When a sheet of BSb is calculated with LAK (remark: without LO-TO splitting), the maximum zone-center phonon frequency (no LO-TO splitting) is 724 cm^-1. When WS2 (Fd-3m, no. 227) is calculated with PBE, the B0 is 78 GPa. As measured, WS2 (P63/mmc) has a bulk modulus of 61 GPa. When Ti2ZrS3Se3 (P3m1, no. 156) (uniaxial strain ε = +4.5% along [1-100]) is calculated with rev-vdW-DF2, the V/N is 21.7 Å³/atom. We ran MS2 on ordered AlSb0.5As0.5 (R3m, no. 160) (-1.6% equibiaxial strain in (0001)) (remark: doubtful: it includes the strain energy of another functional's geometry) and found that its E_strained − E_unstrained is -1.559 meV atom⁻¹. We ran GFN1-xTB (tight binding) on WMo3S8 (Pmm2) (+2.4% biaxial strain in the (001) plane, other dimensions held) (remark: doubtful: it relaxed to a cell whose proportions differ from the given one's by over 8%) and found that its reciprocal of the direction-averaged inverse hole effective mass is 1.077 m_0, its E_strained − E_unstrained is 7.740 meV atom⁻¹ and its mean in-plane stress (negative in compression) is 2.729 GPa. We ran rigid-ion Morse (force field) on BaSrZr2O6 (Imm2) and found that its V/N is 14.5 Å³/atom. We ran r2SCAN on Al3PAsSb (P3m1) and found that its formation energy from the elements is -0.48 eV/atom. We ran HSE06 on 3R-MoS2 (R3m) (+1.6% uniaxial strain along [11-20]) and found that its calculated Eg is 1.31 eV. We ran LDA on SnO (F-43m, no. 216) (remark: doubtful) and found that its total-energy difference E − E_Cmc21 is 381.6 meV atom⁻¹. We ran PET-MAD-S 1.6 (machine-learned potential) on cubic perovskite BaZrO3 and found that its Voigt–Reuss–Hill shear modulus is 99.07 GPa, its E_VRH is 244.3 GPa, its c11 is 312.6 GPa, its c12 is 72.50 GPa, its c44 is 87.12 GPa and its νH is 0.233. As measured, it has a shear modulus of 97.2 GPa (polycrystal, 96% dense, 298 K), a Young's modulus of 243 GPa and a Poisson's ratio of 0.237 (polycrystal, 96% dense, 298 K). We ran PBE on ordered Mg0.5Zn0.5Al2O4 (F-43m, no. 216) (remark: doubtful) and found that its reciprocal of the direction-averaged inverse hole effective mass is 1.087 m_0. When ordered Ge0.5Si0.5C (R3m, no. 160) is calculated with PBEsol (remark: without LO-TO splitting), the maximum zone-center phonon frequency (no LO-TO splitting) is 809 cm^-1. When ordered In0.25Ga0.75Se (P3m1, no. 156) (uniaxial strain ε = +0.75% along [11-20]) is calculated with PET-OMat-S+D3(BJ) (machine-learned potential), the V/N is 25.7 Å³/atom. When La4O4SSe (P2/m) (+1.2% biaxial strain in the (001) plane) is calculated with PBEsol, the cell length a is 7.068 Å, the b lattice parameter is 4.078 Å, the unit cell dimension c is 6.911 Å, the mass density is 6.091 g/cc, the mean nearest-neighbour (NN) spacing is 2.527 Å and the minimum distance from Se to its nearest neighbors is 3.064 Å. We ran PBEsol on ordered Mg0.5Zn0.5O (Cm, no. 8) (+2% equibiaxial strain in (100)) and found that its V/N is 12.0 Å³/atom. We ran SevenNet-0 (machine-learned potential) on Hf2Si2PI (P4mm, no. 99) (uniaxial strain ε = +1% along [001]) (remark: doubtful: it relaxed to a cell whose proportions differ from the given one's by over 8%) and found that its V/N is 20.8 Å³/atom. When hcp Pt (P6_3/mmc, no. 194) is calculated with r2SCAN (remark: doubtful: it includes the strain energy of another functional's geometry), the total energy with respect to the face-centered cubic phase is 66.76 meV atom⁻¹. When a nanosheet of Hf2SnS3Se3 is calculated with PBEsol (remark: doubtful), the ionisation energy is 6.26 eV. We ran PBE on Hf4CP3 (Pmmm) and found that its density of states within about 0.2 eV of the Fermi energy is 0.372 states/eV per atom. We ran r2SCAN on beta-K2CO3 (C2/c) (+1.5% uniaxial strain along [010]) and found that its d_max from O to its first coordination shell is 1.298 Å and its mean strain normal to the load axis is -0.564 %. When TmYAg2 (Fm-3m, no. 225) (-0.75% equibiaxial strain in (111)) is calculated with PBE, the cell length a is 7.273 Å, the mass density is 8.176 g/cc, the mean nearest-neighbour (NN) spacing is 3.140 Å, the minimum distance from Y to its nearest neighbors is 3.140 Å, the d_max from Y to its first coordination shell is 3.178 Å and the strain perpendicular to the (111) plane is 0.633 %. We ran PBE on ordered Hf0.5Ti0.5GeO4 (Cm, no. 8) (remark: doubtful) and found that its electron effective mass m* is 3.66 m_0. When Nb2TiVO8 (C2/m, no. 12) is calculated with PET-OMat-S (machine-learned potential) (remark: without LO-TO splitting), the maximum zone-center phonon frequency (no LO-TO splitting) is 690 cm^-1. We ran LDA on RbBr (Pm-3m) (-2% biaxial strain in the (001) plane) and found that its lowest zone-centre optic mode frequency (negative when imaginary) is 95.38 cm^-1, its average electronic part of the relative permittivity is 3.223, its zero-frequency electronic refractive index (directional average) is 1.795 and its birefringence (ne − no) is 0.003. As measured, unstrained RbBr (Fm-3m) has a refractive index of 1.532 (at 2000 nm). As measured, unstrained RbBr (NaCl type, Fm-3m) has an electronic permittivity of 2.34.